First-principles data

r²SCAN+rVV10 run on TlCu2Se2 (I4/mmm, #139) finished: E_f = -0.31 eV/atom [measured: formation enthalpy -118.6 kJ/mol (298 K, EMF of cells with a Cu+ solid electrolyte)]
DFT-PBE run on Rb2SnO3 (Cmc21, #36) finished: theoretical E_g = 2.19 eV
DFT-r2SCAN run on Ba9Ni (R3m, #160) finished: atomic volume = 59.5 A^3/atom
DFT-r2SCAN run on Cs2Ca(TeO3)2 (R-3m, #166) finished: net spin moment = 0.00 μ_B/atom
DFT-r2SCAN run on RbPoF5 (I4mm, #107) finished: E_f = -2.48 eV/atom
DFT-r2SCAN run on Al3Cr3P2Te6 (R-3m, #166) finished: atomic volume = 24.5 A^3/atom
G0W0 with the Bethe-Salpeter equation (from r²SCAN) run on Ba(NH2)2 (C2/m, #12) finished: theoretical G0W0+BSE optical gap = 4.10 eV, lowest G₀W₀-BSE excitation energy at Q = 0 = 4.10 eV, theoretical excitonic binding energy entering the optical bandgap = 0.57 eV
HSE06+D3 run on AlOBr (Pca21, #29) finished: atomic volume = 19.6 A^3/atom